Computed values

Q: What does DFT-HSE06 give for gallium(III) sulfide [#36]?
A: The calculated least direct gap is 1.80 eV.
In the lab, Ga2S3 (Cc) shows a band gap of 3.2 eV.

Q: What does DFT-HSE06 give for HgCrO4 [I41/amd]?
A: The calculated least direct gap is 3.20 eV.

Task: estimate the DFT-HSE06 result for KTi3NbO9 [Pmn21, orthorhombic].
Answer: calculated least direct gap 4.37 eV

Task: estimate the DFT-HSE06 result for LuBeF5 [P4/n].
Answer: calculated least direct gap 9.82 eV

Task: estimate the DFT-r2SCAN result for LiGaTiO<sub>4</sub> [#74].
Answer: calculated least direct gap 2.14 eV

Task: estimate the DFT-HSE06 result for CsGeTaS<sub>5</sub> [#2].
Answer: calculated least direct gap 1.71 eV

Q: What does r2SCAN+rVV10 give for wurtzite magnesium selenide?
A: The calculated least direct gap is 3.33 eV.
In experiments on MgSe (zinc blende, F-43m), the band gap is 4.05 eV (300 K).

Task: estimate the DFT-HSE06 result for α-PbO2-type germanium dioxide.
Answer: calculated least direct gap 3.98 eV
Measurements on GeO2 (rutile, P42/mnm) find a band gap of 4.68 eV (10 K, optical absorption).

Q: What does DFT-HSE06 give for indium monotelluride [#166]?
A: The calculated least direct gap is 1.00 eV.
When InTe (tetragonal TlSe-type, I4/mcm) is measured, the band gap is 0.4 eV (77 K, scanning tunnelling spectroscopy).

Q: What does DFT-HSE06 give for scandium oxyfluoride [#74]?
A: The calculated least direct gap is 5.99 eV, the density is 3.15 g/cm³ and the energy above competing phases is 115 meV/atom.

Q: What does DFT-HSE06 give for α-gallium germanium telluride?
A: The calculated least direct gap is 0.90 eV.

Task: estimate the DFT-HSE06 result for Ga<sub>3</sub>AsP<sub>2</sub> [#156].
Answer: calculated least direct gap 2.13 eV

Q: What does DFT-HSE06 give for Sb<sub>3</sub>O<sub>4</sub>Cl [#13]?
A: The calculated least direct gap is 4.03 eV.

Q: What does DFT-HSE06 give for Y<sub>4</sub>C<sub>2</sub>SeI<sub>2</sub> [#164]?
A: The calculated least direct gap is 1.19 eV.

Task: estimate the DFT-HSE06 result for (HF)<sub>3</sub>(NF<sub>3</sub>) [#148].
Answer: calculated least direct gap 9.21 eV

Q: What does DFT-HSE06 give for beta-copper(I) tetraiodomercurate(II)?
A: The calculated least direct gap is 1.79 eV.
In the lab, Cu2HgI4 (I-42m) shows a band gap of 1.96 eV (film, optical measurement).

Task: estimate the DFT-HSE06 result for KTlCuCl<sub>3</sub> [#63].
Answer: calculated least direct gap 3.16 eV

Q: What does DFT-HSE06 give for lutetium oxyiodide [#129]?
A: The calculated least direct gap is 4.60 eV.

Task: estimate the DFT-HSE06 result for antimony phosphate [#8].
Answer: calculated least direct gap 5.43 eV, density 4.07 g/cm³ and energy above competing phases 11 meV/atom
In the lab, SbPO4 (P21/m) shows a density of 4.45 g/cm³ (X-ray density).

Q: What does DFT-HSE06 give for metaarsenous acid [#7]?
A: The calculated least direct gap is 5.81 eV.

Q: What does DFT-HSE06 give for TlIF [#12]?
A: The calculated least direct gap is 3.15 eV.

Task: estimate the DFT-r2SCAN result for chalcopyrite MgSnAs<sub>2</sub> [#122].
Answer: calculated least direct gap 0.98 eV

Q: What does DFT-HSE06 give for Sr2FeH6 [Fm-3m]?
A: The calculated least direct gap is 3.80 eV.

Q: What does r2SCANh give for LiAlSiS<sub>4</sub> [#5]?
A: The calculated least direct gap is 4.41 eV and the density is 2.17 g/cm³.

Q: What does DFT-HSE06 give for HgBeCl<sub>4</sub> [#84]?
A: The calculated least direct gap is 5.05 eV.

Q: What does DFT-HSE06 give for Be<sub>5</sub>Sb<sub>2</sub>Br<sub>4</sub> [#157]?
A: The calculated least direct gap is 2.99 eV.

Task: estimate the DFT-HSE06 result for lithium thiocyanate [#62].
Answer: calculated least direct gap 4.96 eV

Q: What does DFT-HSE06 give for cesium tin fluoride [#63]?
A: The calculated least direct gap is 3.45 eV.

Task: estimate the DFT-HSE06 result for Ge<sub>2</sub>ClF<sub>3</sub> [#20].
Answer: calculated least direct gap 4.67 eV

Q: What does DFT-HSE06 give for SrDyAlO<sub>4</sub> [#107] (remark: 4f levels left out)?
A: The calculated least direct gap is 5.58 eV.

Q: What does DFT-HSE06 give for half-Heusler TiPtSn?
A: The calculated least direct gap is 2.18 eV.

Task: estimate the DFT-HSE06 result for beryllium silicate [#148].
Answer: calculated least direct gap 7.95 eV
Experiment gives it a band gap of 8.5 eV (single crystal, 300 K, estimate from VUV reflection and luminescence excitation spectra).